Within rev-vdW-DF2, monoclinic Pd₂TeSe₃ (No. 7) (-4.5% (001) biaxial strain) is found to have a D(E) averaged from about 0.4 eV below to about 0.4 eV above EF of 0.391 states/eV per atom. orthorhombic SnWSi (No. 63) was studied in MACE-MPA-0 (machine-learned potential), where its formation enthalpy equals 0.27 eV/atom. A sheet of WSSe (uniaxial strain εxx = -0.75%, x ∥ shortest lattice vector) was studied in WC (remark: doubtful), where its ionization potential (IP) equals 5.03 eV. cubic In₄PAs₃ (No. 215) (uniaxial strain ∥ [111]: +1.6%, transverse dimensions constant) was studied in r²SCAN, where its strain energy per atom equals 2.443 meV/atom and its uniaxial stress (+ tensile, − compressive) equals 1.779 GPa. Within PBE+D3(BJ), orthorhombic VAlAs₂I₂ (No. 38) (uniaxial strain ∥ [100]: +3%, transverse dimensions constant) is found to have a magnetic moment of 0.00 μB per atom. rock-salt CdS (Fm-3m) was studied in GGA-PBEsol, where its G_VRH equals 38.47 GPa, its Young's modulus (Voigt–Reuss–Hill average) equals 100.2 GPa, its E − EWZ equals 84.09 meV/atom, its Poisson's ratio (Hill) equals 0.302, its polycrystalline longitudinal sound velocity equals 4.710 km/s and its transverse elastic wave velocity in the polycrystal equals 2.511 km/s. When CdS (P63mc) is measured, the Young's modulus is 45 GPa, the Poisson's ratio is 0.38 and the transverse speed of sound is 1.8 km/s (300 K). When CdS (hexagonal, P63mc) is measured, the shear modulus is 15 GPa (polycrystal, 293 K). When CdS (wurtzite, P63mc) is measured, the longitudinal speed of sound is 4.24 km/s. Within rVV10, rock-salt cadmium(II) telluride is found to have a volume per atom of 29.2 Å3/atom. Measurements on CdTe (F-43m) find a volume of 34.01 Å³/atom (diffraction). Within PBE+D3, rhombohedral silver indium ditelluride (No. 160) is found to have a volume per atom of 33.7 Å3/atom. As measured, AgInTe2 (I-42d) has a volume of 33.02 Å³/atom (diffraction). Within GGA-PBEsol, rhombohedral PbMgSe₂ (No. 160) is found to have a computed band gap Eg of 1.11 eV. rhombohedral Al₂PAs (No. 160) (+0.5% (0001) biaxial strain) was studied in GGA-PBEsol, where its unit-cell parameter a equals 3.963 Å, its unit-cell edge length c equals 19.26 Å, its ρ_calc equals 3.041 g/cm³, its average nearest-neighbour interatomic distance equals 2.397 Å, its shortest Al–neighbor distance in the first coordination shell equals 2.372 Å and its maximum distance from Al to its first-shell neighbors equals 2.457 Å. Within PBE+U, hexagonal Cu₃Gd₃Sr₄ (No. 186) is found to have a volume per atom of 32.8 Å3/atom. ScInN2 (P3m1) was studied in RPBE, where its formation enthalpy equals -0.64 eV/atom. Within GGA-PBEsol, a sheet of WRe2S3Se3 (-1% biaxial strain in its plane) is found to have a strain energy per atom of 2.645 meV/atom and an avg. in-plane σ2D (tension > 0) of -1.368 N/m. Within PET-OMat-S (machine-learned potential), filled skutterudite Co₄NaSb₁₂ is found to have a bulk modulus of 80 GPa. Within GGA-PBE, orthorhombic Hf₂BiKO₆ (No. 25) (remark: doubtful: it includes the strain energy of another functional's geometry) is found to have a formation enthalpy of -2.67 eV/atom. Within LDA, KPbIClBr (Pmmm) is found to have a hole conductivity effective mass (directional harmonic mean) of 0.095 m_0, a G_VRH of 8.09 GPa and a Young's modulus (Voigt–Reuss–Hill average) of 22.18 GPa. Within GGA-PBEsol, Cs6ZnSnS6 (Cm) (+1.2% biaxial strain in the (100) plane) is found to have a volume per atom of 35.9 Å3/atom. Within PET-OMat-S (machine-learned potential), hexagonal PdMoGe (No. 189) is found to have a volume per atom of 15.4 Å3/atom. MoAg (Cmmm) was studied in GGA-PBEsol, where its formation enthalpy equals 0.47 eV/atom. rhombohedral Cr₄S₃Se₃ (No. 146) was studied in GGA-PBEsol, where its magnetic moment equals 0.00 μB per atom. tetragonal NiCo₄Si₁₀ (No. 139) (-3% (110) biaxial strain) was studied in PET-OMat-S (machine-learned potential), where its strain energy per atom equals 15.18 meV/atom and its average in-plane normal stress (+ tensile, − compressive) equals -5.635 GPa. rhombohedral Ga₇Te₁₀ (No. 155) was studied in GGA-PBEsol, where its computed smallest valence-to-conduction band gap at the same k-point equals 0.848 eV. A sheet of MoSSe (+1% in-plane biaxial strain) was studied in GFN1-xTB (tight binding) (remark: without LO-TO splitting), where its maximum zone-center phonon frequency (no LO-TO splitting) equals 372 cm⁻¹. Within LAK, cubic In₂Ag (No. 225) is found to have a volume per atom of 26.9 Å3/atom. Measurements on In2Ag (I4/mcm) find a volume of 22.17 Å³/atom (diffraction). rock-salt niobium(IV) carbide was studied in PW91, where its volume per atom equals 11.5 Å3/atom. Experimentally, it has a volume of 11.16 Å³/atom (diffraction). Within GGA-PBEsol, rhombohedral zinc tin trioxide (No. 155) (remark: doubtful: it includes the strain energy of another functional's geometry) is found to have a formation enthalpy of -1.63 eV/atom. Within vdW-DF, monoclinic AlLa₃O₆ (No. 6) (remark: doubtful: it includes the strain energy of another functional's geometry) is found to have a formation enthalpy of -3.56 eV/atom. orthorhombic Sn₂Zn₃Pt₃ (No. 25) (-1% (010) biaxial strain) was studied in GGA-PBE (remark: doubtful), where its strain energy per atom equals 1.735 meV/atom. Within PET-OMat-S (machine-learned potential), tetragonal HfFe₂BaO₆ (No. 123) is found to have a lowest optical-branch frequency at the BZ center (negative for an imaginary mode) of -239.6 cm⁻¹. Within PBEsol+D3(BJ), NaTl-type GaLi (using the LiAl cell parameters) (remark: without LO-TO splitting) is found to have a maximum zone-center phonon frequency (no LO-TO splitting) of 358 cm⁻¹. Within CHGNet 0.3.0+D3(BJ) (machine-learned potential), triclinic V₄BiLiO₁₂ (No. 2) is found to have a lowest optical-branch frequency at the BZ center (negative for an imaginary mode) of -57.66 cm⁻¹. Within PBE0@PBE, vacancy-ordered double perovskite potassium hexachlorostannate(IV) (No. 225) (under uniaxial strain of +2% in the [111] direction) is found to have a computed smallest valence-to-conduction band gap at the same k-point of 4.551 eV.